CdAl4Sb4Se [R3m] / SevenNet-l3i5 (machine-learned potential) / modulus of rigidity (Hill average) 16.13 GPa / polycrystalline Young's modulus (Hill) 43.13 GPa / single-crystal elastic constant C11 67.70 GPa / single-crystal elastic constant C12 33.82 GPa / single-crystal elastic constant C13 30.21 GPa / single-crystal elastic constant C33 73.83 GPa
Al5P2AsSb2 [R3m] / PET-MAD-S 1.6 (machine-learned potential) / modulus of rigidity (Hill average) 35.48 GPa / polycrystalline Young's modulus (Hill) 89.82 GPa / single-crystal elastic constant C11 113.2 GPa / single-crystal elastic constant C12 39.85 GPa / single-crystal elastic constant C13 33.87 GPa / single-crystal elastic constant C33 134.6 GPa
LiBSnO4 [I-4] / optPBE-vdW / modulus of rigidity (Hill average) 41.08 GPa / polycrystalline Young's modulus (Hill) 105.5 GPa / single-crystal elastic constant C11 142.9 GPa / single-crystal elastic constant C12 48.25 GPa / single-crystal elastic constant C13 62.42 GPa
YTaO4 [Cmc21] / MACE-MPA-0+D3(BJ) (machine-learned potential) / modulus of rigidity (Hill average) 69.39 GPa / polycrystalline Young's modulus (Hill) 172.8 GPa / Poisson's ratio νH in the Hill approximation 0.245 / speed of sound (longitudinal, polycrystalline) 5.461 km/s / vt (polycrystal) 3.172 km/s / Debye temperature from elastic wave velocities 441.2 K; vs lab value: YTaO4 (P2/c): Young's modulus 182 GPa (film, nanoindentation)